DFT results

compound & space group & system & functional & remark & result & experimental value \\
\hline
scheelite-type LuO$_{4}$P & - & In$_{\mathrm{Lu}}$, 1-in-4 replacement & HISS & - & calculated largest gap near E$_{F}$ 6.448 eV; calculated highest occupied to lowest unoccupied eigenvalue gap 6.448 eV & undoped LuO4P (I41/amd): optical gap 8.6 eV (host exciton creation energy) \\
KO$_{8}$V$_{3}$ & P2$_{1}$/m & - & r2SCAN0 & - & calculated largest gap near E$_{F}$ 4.451 eV; calculated highest occupied to lowest unoccupied eigenvalue gap 4.451 eV & band gap 1.91 eV (powder, diffuse reflectance) \\
S$_{3}$Se$_{5}$Sn$_{2}$Zr$_{2}$ & P3m1 & V$_{\mathrm{Se}}^{×}$ (site 5 of 5), simulation box of 36 atoms & r2SCAN+rVV10 & doubtful: the moment doesn't fit the electron count, so bands are partly filled on this k-mesh & calculated largest gap near E$_{F}$ 0.497 eV; calculated highest occupied to lowest unoccupied eigenvalue gap 0.000 eV & - \\
Cd$_{2}$MgO$_{6}$Sn$_{3}$ & P1 & N$_{\mathrm{O}}$ (next to 2 Cd and 2 Sn), 1-in-12 replacement & HSE06+D3(BJ) & - & calculated largest gap near E$_{F}$ 1.559 eV; calculated highest occupied to lowest unoccupied eigenvalue gap 0.472 eV; net spin magnetization integrated over the cell 1 Bohr magnetons; max. atomic spin moment m$_{s}$ 0.414 Bohr magnetons & - \\